[PBEsol] tetragonal Pd6FeHf [P4/mmm, no. 123], biaxially strained by -1.6% in the (001) plane: density of states within about 0.2 eV of the Fermi level = 0.507 states/eV per atom, spin polarisation near the Fermi level = -21.35 %, largest spin moment on one atom = 3.330 μB, magnetocrystalline anisotropy (positive for an easy axis) = 0.015 meV/atom, magnetocrystalline anisotropy per volume (positive for an easy axis) = 0.165 MJ/m³, orbital moment of the most magnetic element = 0.082 μB
[evGW0@r2SCAN] monoclinic silicon [C2/m, no. 12]: computed band gap = 0.8 eV; vs lab value: Si (α): band gap = 1.1 eV
[LDA] monoclinic Ag2Sb2SeS5 [Cm, no. 8], at 1.5 gigapascals: density of states within about 0.2 eV of the Fermi level = 0.487 states/eV per atom
[r2SCAN+D3(BJ)] monoclinic C7H11NO4 [P2_1, no. 4], at 4 gigapascals: computed band gap = 4.8 eV
[MACE-MPA-0 (machine-learned potential)] tetragonal AgCuAs2N4 [I-4, no. 82]: lowest optical phonon at the zone centre (negative if imaginary) = 56.23 cm⁻¹
[HSE06] orthorhombic Zn2Cd3S2Te3 [Imm2, no. 44]: computed band gap = 1.6 eV
[PET-OMat-S (machine-learned potential)] trigonal Co5Ir2Pt3 [P3m1, no. 156]: lowest optical phonon at the zone centre (negative if imaginary) = 23.41 cm⁻¹
[PBEsol] hexagonal Zn4Lu3Si2 [P-62m, no. 189]: computed band gap = 0.0 eV
[SOGGA] hexagonal GdCsSe2 [P6_3/mmc, no. 194], keeping the CsGdS2 lattice: largest spin moment on one atom = 6.780 μB
[PBEsol] monoclinic Zn4HgSeTe4 [Cm, no. 8], at 1.5 gigapascals: mean electron effective mass = 0.06 m_e
[PET-OMat-S (machine-learned potential)] trigonal Mg5HgSe4Te2 [P3m1, no. 156]: volume = 30 Å³/atom
[rev-vdW-DF2] rhombohedral COSe [R3m, no. 160]: volume = 23 Å³/atom
[r2SCAN+rVV10] hexagonal AlMn4C2As [P-6m2, no. 187], non-spin-polarized: density of states within about 0.2 eV of the Fermi level = 0.866 states/eV per atom, energy relative to the ferromagnetic start = 550.0 meV per Mn atom
[PBEsol] tetragonal ScInB2N4 [I-42m, no. 121]: volume = 10 Å³/atom
[LDA] CV2 [P-3m1], +2% biaxial strain in the (11-20) plane, other dimensions held: computed band gap = 0.0 eV; vs lab value: unstrained VC0.5 (alloy, orthorhombic, Pbcn): band gap = 0 eV (a metal, no gap)
[PBEsol] tetragonal Co8Ru4W2NbTi [I4mm, no. 107]: density of states within about 0.4 eV of the Fermi level = 1.004 states/eV per atom
[rVV10] Sr2Pd4As3Pb [P-4m2], -2.25% biaxial strain in the (110) plane: computed band gap = 0.0 eV
[PBEsol] Au3AgIn3Sn2 [C2221]: formation energy = -0.2 eV/atom
[PBEsol] tetragonal ZnNi9Sb2 [P4/mmm, no. 123]: bulk modulus = 196 GPa
[r2SCAN] V5Se2S2 [C2/m], +1.2% biaxial strain in the (001) plane: volume = 15 Å³/atom
[DSH] zincblende magnesium selenide, biaxially strained by -1.5% in the (001) plane: onset of strong absorption (10 per μm) = 5.413 eV, reflectance at 589 nm = 11.79 %, refractive index at 589 nm = 2.046, extinction coefficient at 589 nm = 0.000, refractive index at 193 nm = 3.334, extinction coefficient at 193 nm = 0.763; vs lab value: unstrained MgSe (phase not stated): refractive index = 2.42 (at 589 nm)
[HSE06] trirutile-type Bi2MgO6, biaxially strained by +2% in the (001) plane: onset of strong absorption (10 per μm) = 2.857 eV, reflectance at 589 nm = 17.45 %, refractive index at 589 nm = 2.412, extinction coefficient at 589 nm = 0.214, refractive index at 193 nm = 1.750, extinction coefficient at 193 nm = 0.826
[DD-r2SCANH+SOC] Cd2Pb4I11Br [Pm]: computed smallest direct gap = 2.626 eV
[PBEsol] rhombohedral SnNiIrZr [R3m, no. 160], +2.4% uniaxial deformation along [11-20], cell otherwise fixed: density of states within about 0.2 eV of the Fermi level = 0.746 states/eV per atom, mean Fermi velocity = 3.118 10⁵ m/s, energy relative to the unstrained cell = 5.445 meV/atom, uniaxial stress, positive in tension = 5.121 GPa
[PET-OMat-S (machine-learned potential)] rhombohedral NiCaSi2 [R-3m, no. 166]: elastic Debye temperature = 414.1 K
[PET-OMat-S (machine-learned potential)] trigonal Sc2LiNaS4 [P3m1, no. 156]: volume = 19 Å³/atom
[PBE0-1/3] rhombohedral MgHg3CdSe5 [R3m, no. 160], at 1.5 gigapascals: computed smallest direct gap = 1.660 eV
[PBEsol] B20 chromium monogermanide [P2_13, no. 198]: lattice constant a = 4.700 Å, density = 7.971 g/cm³, mean distance to the nearest neighbour = 2.379 Å, shortest distance from Cr to its first shell of neighbours = 2.379 Å, longest distance from Cr to its first shell of neighbours = 2.883 Å; vs lab value: a = 4.796 Å (single crystal, powder X-ray diffraction)
[PET-OMat-S+D3(BJ) (machine-learned potential)] monoclinic C22H18B2 [P2_1/c, no. 14], at 8 gigapascals: volume = 7 Å³/atom; vs lab value: C22H18B2 (P21/c) at ambient pressure: volume = 9.31 Å³/atom (108 K, diffraction)
[mBEEF] tetragonal Bi2Cd2RbCs [P4mm, no. 99]: density of states within about 0.2 eV of the Fermi level = 0.106 states/eV per atom
[r2SCAN] orthorhombic Ti3Ta2ZrGe2Si [Amm2, no. 38]: density of states within about 0.2 eV of the Fermi level = 0.310 states/eV per atom
[v2-sregTM] GdVO3 [Pm-3m], on the lattice of PrVO3 (remark: doubtful): largest spin moment on one atom = 6.648 μB